{"formula": "BrClOV", "sg": "C2", "xc": "r2SCAN+rVV10", "mean atomic volume [A^3/atom]": 19.9}
{"formula": "BCsO3Zn", "sg": "P2_13", "xc": "hybrid DFT (HSE06)", "mean atomic volume [A^3/atom]": 17.2}
{"formula": "CuGaI4", "sg": "I-4", "xc": "r2SCAN+rVV10", "mean atomic volume [A^3/atom]": 35.2, "experiment": "volume = 35.91 Å³/atom (diffraction)"}
{"formula": "BaBe2Pd3", "sg": "P6/mmm", "xc": "DFT (r2SCAN)", "mean atomic volume [A^3/atom]": 16.4}